Task: estimate the LDA result for CV2 (space group P-3m1, No. 164) ((11-20) biaxial strain, ε = -1%).
Answer: atomic volume 10.2 A^3/atom
In experiments on unstrained CV2 (Pbcn), the volume is 10.99 Å³/atom (diffraction).

Task: estimate the EAM (force field) result for Ni2Ag3Cu2 (space group C2/m).
Answer: atomic volume 14.3 A^3/atom

Task: estimate the SevenNet-0 (machine-learned potential) result for Cd5S3Se2 (space group Cm).
Answer: atomic volume 27.7 A^3/atom

Task: estimate the r2SCAN result for Sc4AsTeSe3 (space group P-1) (P-1 order with 39% unlike pairs).
Answer: atomic volume 23.5 A^3/atom

Task: estimate the r2SCAN result for Na2O6SeZr (space group R-3, No. 148).
Answer: atomic volume 11.0 A^3/atom

Task: estimate the r²SCAN+D3(BJ) result for XeF2 (xenon difluoride) (space group I4/mmm, No. 139) (at 4 GPa).
Answer: atomic volume 17.7 A^3/atom

Task: estimate the SG4 result for Fe2PdTi3 (space group P4/mmm, No. 123) ((001) biaxial strain, ε = +2%).
Answer: atomic volume 13.6 A^3/atom

Q: What does PBEsol give for CoH5La (space group Immm, No. 71) (at 8 GPa)?
A: The atomic volume is 7.8 A^3/atom.

Task: estimate the r2SCAN result for NiSi (nickel monosilicide) (space group C2, No. 5).
Answer: atomic volume 11.1 A^3/atom
As measured, NiSi (Pnma) has a volume of 12.09 Å³/atom (diffraction).

Q: What does r²SCAN+rVV10 give for hcp Pt (space group P63/mmc)?
A: The atomic volume is 15.3 A^3/atom.
Measurements on Pt (Fm-3m) find a volume of 15.09 Å³/atom (diffraction).

Task: estimate the SevenNet-0 (machine-learned potential) result for Cu4Sc3 (space group I4/mmm, No. 139) ((001) biaxial strain, ε = -0.8%).
Answer: atomic volume 16.5 A^3/atom

Task: estimate the r²SCAN+rVV10 result for NbPt4SSe9 (space group P3m1).
Answer: atomic volume 21.7 A^3/atom

Q: What does PBEsol give for Pt3Sc4Zn (space group P4/mmm, No. 123) ((001) biaxial strain, ε = +1.6%)?
A: The atomic volume is 17.7 A^3/atom.

Q: What does PBEsol give for La3Au3Bi4 (space group I-43d) (at 2 GPa)?
A: The atomic volume is 26.3 A^3/atom.

Q: What does SevenNet-0 (machine-learned potential) give for Ag2Pd5Te (space group I4mm, No. 107) ([001] axis strained uniaxially by -1.2%)?
A: The atomic volume is 17.0 A^3/atom.

Task: estimate the r2SCAN result for IrPtRh6 (space group P4/mmm, No. 123).
Answer: atomic volume 14.0 A^3/atom

Q: What does PET-OMat-S (machine-learned potential) give for AlCu2GaSe4 (space group Aem2, No. 39)?
A: The atomic volume is 22.5 A^3/atom.

Q: What does r2SCAN give for BaCa3S4 (space group P4/mmm, No. 123)?
A: The atomic volume is 26.1 A^3/atom.

Q: What does HSE06 give for Co4EuP3 (space group P4/mmm, No. 123)?
A: The atomic volume is 13.6 A^3/atom.

Task: estimate the MACE-MPA-0 (machine-learned potential) result for Ir2Mn (space group C2/m, No. 12) (remark: not the ground state).
Answer: atomic volume 13.7 A^3/atom

Task: estimate the r2SCAN result for Ag2PSbSr2 (space group P-6m2, No. 187).
Answer: atomic volume 26.1 A^3/atom

Task: estimate the MACE-MPA-0 (machine-learned potential) result for CGe3Si2 (space group P3m1, No. 156).
Answer: atomic volume 18.5 A^3/atom

Q: What does r²SCAN-L give for B3CZr4 (space group Pm-3m, No. 221)?
A: The atomic volume is 14.3 A^3/atom.

Q: What does SevenNet-0 (machine-learned potential) give for CoIr2Nb (space group P4/mmm, No. 123)?
A: The atomic volume is 14.2 A^3/atom.